Simulation summary

Calculations on Ag4TiMg (space group Cmmm) with HSE06 yield a volume of 17.3 Å³ per atom.
Calculations on Pd2Te2I3Br (space group Pm) with rVV10 yield a volume of 30.7 Å³ per atom.
Calculations on Al3Ni8B (space group P422) with MACE-MPA-0 (machine-learned potential) yield a volume of 11.5 Å³ per atom.
As measured, Ir3Nb (Pm-3m) has a volume of 14.75 Å³/atom (diffraction). Calculations on Cu3Au-type Ir3Nb with HISS yield a volume of 14.5 Å³ per atom.